Crystal; Space group; Case; Method; Remark; Result; experimental value
BaSrNb2O6; P4/mmm, no. 123; -; MACE-MPA-0 (machine-learned potential); without LO-TO splitting; highest Γ-point phonon frequency 557 cm-1; -
FeNiO2; P4/mmm; -2.25% biaxial strain in the (001) plane, other dimensions held; GGA-PBEsol; -; magnetic moment 1.33 μB per atom; -
WBC; P-6m2, no. 187; -; r2SCAN meta-GGA; -; "DOS within ~0.2 eV of E_F 0.448 states/eV per atom; Fermi velocity averaged over the Fermi surface 5.839 10⁵ m/s"; -
YScCo2Ga10; Pmmm, no. 47; -; PET-OMat-S (machine-learned potential); -; wavenumber of the lowest-lying optical phonon at the Brillouin zone centre (negative if imaginary) 51.47 cm-1; -
indium monoantimonide (InSb); Pmmn, no. 59; -0.5% isotropic strain within the (100) plane; revPBE+D3(BJ); -; cell volume per atom 27.2 A^3/atom; unstrained InSb (F-43m): volume 33.98 Å³/atom (diffraction)
germanium(II) telluride (GeTe); Ibam, no. 72; -; MACE-MPA-0 (machine-learned potential); doubtful: it includes the strain energy of another functional's geometry; energy difference ΔE vs. the rock salt (B1) structure 105.9 meV atom⁻¹; -
Ga3AlN3P; P3m1, no. 156; -; GGA-PBEsol; -; calculated band gap 0.00 eV; -
Ta2O5; I4/mmm; at 7.5 GPa; GGA-PBEsol; -; cell volume per atom 18.0 A^3/atom; Ta2O5 (Pmmm) at ambient pressure: volume 12.73 Å³/atom (diffraction)
Ge3Si; C2/m, no. 12; uniaxial [001] strain of +1%; Tersoff (force field); -; cell volume per atom 22.1 A^3/atom; -
In5GaN6; P3m1, no. 156; uniaxial [11-20] strain of -3%; r2SCAN meta-GGA; -; "E(ε) − E(0) 7.543 meV atom⁻¹; σ_uniaxial (tensile > 0) -5.315 GPa"; -
InAu2Sb3; Imm2, no. 44; -; PET-MAD-S 1.6 (machine-learned potential); -; bulk elastic modulus 61 GPa; -
dimagnesium silicate (Mg2SiO4); P-3m1, no. 164; +1.5% isotropic strain within the (10-10) plane; PET-OMat-S+D3(BJ) (machine-learned potential); -; cell volume per atom 10.7 A^3/atom; unstrained Mg2SiO4 (Pnma): volume 10.37 Å³/atom (295 K, diffraction)
Sn4C3Ge; P3m1; -1.5% biaxial strain in the (11-20) plane; PET-MAD-S 1.6 (machine-learned potential); -; "E(ε) − E(0) 5.407 meV atom⁻¹; mean in-plane stress (negative in compression) -3.158 GPa"; -
GeSi4; R3m; -1% biaxial strain in the (10-10) plane; Tersoff (force field); -; cell volume per atom 20.2 A^3/atom; -
Hf2Si3Ge5; R3m; -; r2SCAN+rVV10; -; calculated band gap 0.19 eV; -
β-LiAl; Fd-3m; +1% biaxial strain in the (111) plane; MACE-MPA-0 (machine-learned potential); -; wavenumber of the lowest-lying optical phonon at the Brillouin zone centre (negative if imaginary) 243.9 cm-1; -
In2PAs; I-42d, no. 122; uniaxial [001] strain of +0.5%; GGA-PBE; -; cell volume per atom 28.0 A^3/atom; -
Bi3SbSe6; -; two-dimensional structure, uniaxial strain ε_yy = -1%, y in-plane and ⊥ shortest lattice vector; PBE0@PBE; -; electron affinity χ 4.50 eV; -
Ga2BP3; Imm2, no. 44; -1.5% isotropic strain within the (001) plane; MACE-MPA-0 (machine-learned potential); -; "E(ε) − E(0) 2.975 meV atom⁻¹; mean in-plane stress (negative in compression) -1.825 GPa"; -
In2GaSe3; P-3m1, no. 164; -; r2SCAN meta-GGA; -; DOS within ~0.2 eV of E_F 0.370 states/eV per atom; -
ScAlN2; P3m1; -; SevenNet-0 (machine-learned potential); -; cell volume per atom 12.5 A^3/atom; -
Mg4TiN4; P-43m, no. 215; -; GGA-PBE; -; "crystallographic density D_x 2.938 g/cc; average nearest-neighbor distance 2.084 Å; a 4.844 Å; avg. NN distance at the Ti site (4 neighbors) 2.058 Å"; -
HfNbGe4; F222; +3% biaxial strain in the (001) plane; PET-MAD-S 1.6 (machine-learned potential); -; cell volume per atom 17.5 A^3/atom; -
In5GaP5Sb; P3m1, no. 156; at the lattice parameters of In5GaAs5Sb; r2SCAN meta-GGA; -; "isotropic shear modulus μ (Hill approximation) 29.64 GPa; isotropic Young's modulus in the Voigt–Reuss–Hill (VRH) scheme 71.84 GPa; C11 82.04 GPa; C12 24.65 GPa; C13 14.95 GPa; C33 101.2 GPa"; -
Ga5NP2As2; R3m; -; MACE-MPA-0 (machine-learned potential); without LO-TO splitting; highest Γ-point phonon frequency 534 cm-1; -
MnCo4Ni3; P-4m2, no. 115; -; MEAM (force field); -; cell volume per atom 11.2 A^3/atom; -
Pb3ZrSn2O9; Pmm2; -0.5% biaxial strain in the (001) plane; r2SCAN meta-GGA; -; electron effective mass m* 0.41 m_e; -
rock-salt TiN; Fm-3m; -1.2% uniaxial strain along [111]; GGA-PBE; -; wavenumber of the lowest-lying optical phonon at the Brillouin zone centre (negative if imaginary) 511.3 cm-1; -
1T-chromium ditelluride; -; at the lattice parameters of RhTe2; r2SCAN+rVV10; -; calculated band gap 0.00 eV; -
orthorhombic dibarium silicate; -; +1.5% biaxial strain parallel to (010), zero out-of-plane strain; GGA-PBEsol; -; "average nearest-neighbor distance 1.935 Å; minimum first-shell distance around Ba 2.622 Å; largest Ba–ligand distance in the first coordination shell 2.881 Å"; -
TaFeSb; F-43m, no. 216; at the lattice parameters of VFeSb; GGA-PBEsol; without LO-TO splitting; highest Γ-point phonon frequency 322 cm-1; -
MnFeCo; I4mm, no. 107; uniaxial [110] strain of -2%; BLYP; doubtful; cell volume per atom 11.3 A^3/atom; -